DFT results

compound, space group, system, functional, remark, result, experimental value
GeSc2Te4, "I-4m2, #119", -, DFT-PBEsol, -, lattice constant a 5.821 Å; lattice constant c 11.53 Å; density 5.719 g/cm³; mean distance to the nearest neighbour 2.881 Å, -
ordered MoS0.25Se1.75, "P3m1, #156", -0.5% biaxial strain in the (0001) plane, PBE+D3(BJ), -, lattice constant a 3.242 Å; lattice constant c 25.31 Å; density 6.981 g/cm³; mean distance to the nearest neighbour 2.502 Å; shortest distance from Se to its first shell of neighbours 2.519 Å; longest distance from Se to its first shell of neighbours 2.527 Å, -
InAl5, "C2/m, #12", -, DFT-PBEsol, "doubtful: the k-mesh, or the interpolation on it, may be too coarse", lattice constant a 12.28 Å, -
ordered Hf0.75Ti0.25O2, "I-42m, #121", at 16 GPa, DFT-PBEsol, -, lattice constant a 4.904 Å; lattice constant c 10.03 Å; density 9.792 g/cm³; mean distance to the nearest neighbour 1.954 Å; shortest distance from O to its first shell of neighbours 1.844 Å; longest distance from O to its first shell of neighbours 2.120 Å, -
NbRu3O8, Cmmm, -1% biaxial strain in the (100) plane, DFT-PBE, -, lattice constant a 6.715 Å; lattice constant b 6.718 Å; lattice constant c 5.763 Å; density 6.695 g/cm³; mean distance to the nearest neighbour 1.964 Å; shortest distance from O to its first shell of neighbours 1.896 Å, -
ordered Sc0.25Ga0.5Al0.25N, "P-42m, #111", -, DFT-PBE, -, lattice constant a 4.622 Å; lattice constant c 4.557 Å; density 4.560 g/cm³; mean distance to the nearest neighbour 1.958 Å, -
ordered In0.5Al0.5P0.5Sb0.5, "R3m, #160", +2% uniaxial strain along [11-20], DFT-PBE, -, lattice constant a 4.316 Å; lattice constant c 20.93 Å; density 4.291 g/cm³; mean distance to the nearest neighbour 2.510 Å; shortest distance from In to its first shell of neighbours 2.624 Å; longest distance from In to its first shell of neighbours 2.860 Å, -
TaRu, P4/mmm, +2% biaxial strain in the (001) plane, DFT-PBE, -, lattice constant a 3.121 Å; lattice constant c 3.335 Å; density 14.42 g/cm³; mean distance to the nearest neighbour 2.766 Å; shortest distance from Ta to its first shell of neighbours 2.766 Å; longest distance from Ta to its first shell of neighbours 3.335 Å, "unstrained TaRu (L1_0, P4/mmm): density 14.83 g/cm³; unstrained TaRu (P4/mmm): a = 3.053, c = 3.389 Å (diffraction)"
CdCrV3O10, "C2/m, #12", -, PBE+U, -, lattice constant a 20.96 Å; lattice constant b 3.732 Å; lattice constant c 12.06 Å; β of the conventional cell 99.90 °, -
LiHfZr2, "Pmm2, #25", -0.75% uniaxial strain along [001], DFT-PBEsol, -, lattice constant a 3.025 Å; lattice constant b 5.055 Å; lattice constant c 5.458 Å; density 7.318 g/cm³; mean distance to the nearest neighbour 3.025 Å; shortest distance from Li to its first shell of neighbours 3.025 Å, -
ZrPtSi, "Pnma, #62", -1.5% biaxial strain in the (001) plane, DFT-PBEsol, -, lattice constant a 6.484 Å; lattice constant b 3.827 Å; lattice constant c 7.618 Å; density 11.05 g/cm³; mean distance to the nearest neighbour 2.546 Å; shortest distance from Pt to its first shell of neighbours 2.461 Å, "ZrPtSi (Pnma): a = 6.597, b = 3.902, c = 7.539 Å (quoted from experiment, on the paper's own axes)"
ordered Cs0.5Rb0.5NiF4, "P4/nmm, #129", -, PBE+U, -, lattice constant a 7.713 Å; lattice constant c 6.340 Å, -
RuNiSi2, P21, -1% biaxial strain in the (001) plane, DFT-PBEsol, -, lattice constant a 4.513 Å; lattice constant b 4.556 Å; lattice constant c 4.604 Å; density 7.575 g/cm³; mean distance to the nearest neighbour 2.364 Å; shortest distance from Ni to its first shell of neighbours 2.366 Å, -
ordered Mg0.5Zn0.5O, "Cm, #8", -, DFT-PBEsol, -, lattice constant a 11.71 Å; lattice constant b 3.271 Å; lattice constant c 5.614 Å; density 4.262 g/cm³; mean distance to the nearest neighbour 1.968 Å; β of the conventional cell 118.1 °, -
Ba2TiSnO6, P4/mmm, -0.5% biaxial strain in the (001) plane, DFT-PBEsol, -, lattice constant a 4.047 Å; lattice constant c 8.125 Å; density 6.704 g/cm³; mean distance to the nearest neighbour 2.162 Å; shortest distance from Ti to its first shell of neighbours 1.953 Å; longest distance from Ti to its first shell of neighbours 2.024 Å, -
AgCuAl3, "R3m, #160", -, DFT-PBE, -, lattice constant a 2.868 Å; density 5.322 g/cm³; mean distance to the nearest neighbour 2.706 Å, -
Ag2CuAl, "P3m1, #156", +1.6% uniaxial strain along [11-20], DFT-PBEsol, -, lattice constant a 2.826 Å; lattice constant c 8.640 Å; density 8.415 g/cm³; mean distance to the nearest neighbour 2.618 Å; shortest distance from Cu to its first shell of neighbours 2.518 Å; longest distance from Cu to its first shell of neighbours 2.875 Å, -
In3P2Sb, "I-4m2, #119", at 4.5 GPa, DFT-PBEsol, -, lattice constant a 4.218 Å; lattice constant c 17.81 Å; density 5.538 g/cm³; mean distance to the nearest neighbour 2.550 Å; shortest distance from P to its first shell of neighbours 2.518 Å; longest distance from P to its first shell of neighbours 2.519 Å, -
monoclinic KO3Cl, "P2_1/m, #11", -, DFT-PBEsol, -, lattice constant a 4.626 Å; lattice constant b 5.597 Å; lattice constant c 7.049 Å; density 2.359 g/cm³; mean distance to the nearest neighbour 1.757 Å; β of the conventional cell 109.0 °, "a = 4.657, b = 5.591, c = 7.099 Å (single crystal, single-crystal X-ray diffraction, on the paper's own axes), density 2320 kg/m³ (298 K)"
GeYSbS4, "I-4m2, #119", at 3 GPa, DFT-PBEsol, -, lattice constant a 5.352 Å; lattice constant c 10.54 Å; density 4.526 g/cm³; mean distance to the nearest neighbour 2.639 Å; shortest distance from Ge to its first shell of neighbours 2.589 Å; longest distance from Ge to its first shell of neighbours 2.677 Å, -
Mn2SeTe, P-6m2, -0.8% biaxial strain in the (0001) plane, DFT-PBE, -, lattice constant a 3.889 Å; lattice constant c 6.378 Å; density 6.290 g/cm³; mean distance to the nearest neighbour 2.722 Å; shortest distance from Mn to its first shell of neighbours 2.689 Å; longest distance from Mn to its first shell of neighbours 2.958 Å, -
ordered Hf0.4Zr0.2Ti0.4N, "I4/mmm, #139", -, DFT-PBEsol, -, lattice constant a 3.121 Å; lattice constant c 22.06 Å; density 9.487 g/cm³; mean distance to the nearest neighbour 2.171 Å; shortest distance from N to its first shell of neighbours 2.134 Å; longest distance from N to its first shell of neighbours 2.303 Å, -
BaTi2O5, C2/m, +1.5% biaxial strain in the (001) plane, DFT-PBE, -, lattice constant a 17.29 Å; lattice constant b 3.964 Å; lattice constant c 9.490 Å; density 4.928 g/cm³; mean distance to the nearest neighbour 1.997 Å; shortest distance from O to its first shell of neighbours 1.735 Å, "unstrained BaTi2O5 (monoclinic, C2): density 5.2 g/cm³ (single crystal)"
ordered Ba0.5Ca0.5Mg2As2, "P2/m, #10", -0.8% biaxial strain in the (001) plane, DFT-PBEsol, -, lattice constant a 7.319 Å; lattice constant b 4.369 Å; lattice constant c 7.666 Å; density 3.890 g/cm³; mean distance to the nearest neighbour 2.748 Å; shortest distance from Ba to its first shell of neighbours 3.205 Å, -
ZrSnN2Cl2, -, sheet, DFT-PBEsol, -, lattice constant a 3.492 Å; lattice constant b 6.345 Å; mean distance to the nearest neighbour 2.304 Å; height between the outermost atoms 6.420 Å; shortest distance from N to its first shell of neighbours 2.087 Å; longest distance from N to its first shell of neighbours 2.307 Å, -
Ca2Si3C, "R32, #155", -2.4% uniaxial strain along [1-100], DFT-PBE, -, lattice constant a 8.235 Å; lattice constant c 10.71 Å; density 2.747 g/cm³; mean distance to the nearest neighbour 2.298 Å; shortest distance from Si to its first shell of neighbours 1.958 Å; longest distance from Si to its first shell of neighbours 1.965 Å, -
GeSSe, Cc, -1% uniaxial strain along [001], DFT-PBE, -, lattice constant a 8.337 Å; lattice constant b 8.465 Å; lattice constant c 6.106 Å; density 3.720 g/cm³; mean distance to the nearest neighbour 2.304 Å; shortest distance from Se to its first shell of neighbours 2.393 Å, unstrained GeSSe (β): density 3.6 g/cm³ (after shock compression)
alpha-Zr, "P6_3/mmc, #194", at 2 GPa, DFT-PBEsol, -, lattice constant a 3.161 Å; lattice constant c 5.095 Å; density 6.872 g/cm³; mean distance to the nearest neighbour 3.134 Å; shortest distance from Zr to its first shell of neighbours 3.134 Å; longest distance from Zr to its first shell of neighbours 3.161 Å, "Zr (P63/mmc) at ambient pressure: density 6.45 g/cm³ (given as specific gravity); Zr (α, hcp, P63/mmc) at ambient pressure: a = 3.231, c = 5.148 Å (298 K)"
NaTlO, "P6_3mc, #186", -, DFT-PBEsol, -, lattice constant a 3.467 Å; lattice constant c 11.41 Å; density 6.806 g/cm³; mean distance to the nearest neighbour 2.349 Å; shortest distance from Tl to its first shell of neighbours 2.453 Å; longest distance from Tl to its first shell of neighbours 2.453 Å, -
Cd3In2SiO8, "Cm, #8", -1% biaxial strain in the (100) plane, DFT-PBE, -, lattice constant a 18.31 Å; lattice constant b 3.318 Å; lattice constant c 6.307 Å; density 6.309 g/cm³; mean distance to the nearest neighbour 2.015 Å; shortest distance from In to its first shell of neighbours 2.148 Å, -
rock salt CsCl, -, -, DFT-PBEsol, -, lattice constant a 6.890 Å; density 3.419 g/cm³; mean distance to the nearest neighbour 3.445 Å; shortest distance from Cs to another atom 3.445 Å, "a = 7.02 Å (halite type, high-temperature phase), density 3.23 g/cm³ (halite type, high-temperature phase)"
SnGeTiSiO8, "I-4m2, #119", at 10 GPa, DFT-PBEsol, -, lattice constant a 6.263 Å; lattice constant c 6.265 Å; density 5.342 g/cm³; mean distance to the nearest neighbour 1.750 Å; mean distance from the Sn site to its 4 nearest neighbours 1.951 Å, -